First-principles data

compound  space group  case  functional  remark  atomic volume [Å³ per atom]  observed
Ca$_{2}$MgCrO$_{6}$  I4/m  -  r²SCAN  -  10.7  -
SrAg2Y  Fm-3m  -  rMS-RPBEl  -  26.8  -
GeSnO$_{4}$  P2$_{1}$/c  -  rigid-ion Morse (force field)  -  10.6  -
Sr$_{2}$MnO$_{2}$Cl$_{2}$  I4/mmm  -1.6% [001] uniaxial strain  GGA-PBEsol  -  17.4  -
Ca3Hf2ZrO9  Cmmm  -  SevenNet-l3i5 (machine-learned potential)  -  14.1  -
Cu2O  Pn-3m  +1.5% uniaxial strain along [111]  r²SCAN  -  12.8  unstrained Cu2O (Pn-3m): volume = 12.97 Å³/atom (diffraction)
CdRhPdZn  F$\bar{4}$3m  -  PET-OMAD-S (machine-learned potential)  -  14.9  -
SnHf$_{2}$SiO$_{8}$  Immm  -  DFT-LDA  -  10.8  -
Mn$_{4}$Zn$_{3}$GaGe$_{4}$  Amm2  -  HSE  doubtful  17.2  -
BeCu2SnSe3S  P1  -  r²SCAN  -  20.7  -
Mg$_{4}$RhAg  P4/mmm  -  HISS+SOC  -  18.1  -
Li$_{2}$ThPbSe$_{4}$  P2/m  -  optB88-vdW  -  25.4  -
MgScIrPb  F$\bar{4}$3m  -  r²SCAN  -  18.5  -
ZrSe$_{2}$I$_{2}$  C2/m  -  r2SCAN+D3(BJ)-ATM  -  33.1  -
VB$_{2}$  R$\bar{3}$m  +0.8% [0001] uniaxial strain  r²SCAN  -  8.3  unstrained VB2 (P6/mmm): volume = 7.82 Å³/atom (diffraction)
Cs2Cu2Cl2IBr  Amm2  +3% uniaxial strain along [001]  HSE  -  33.5  -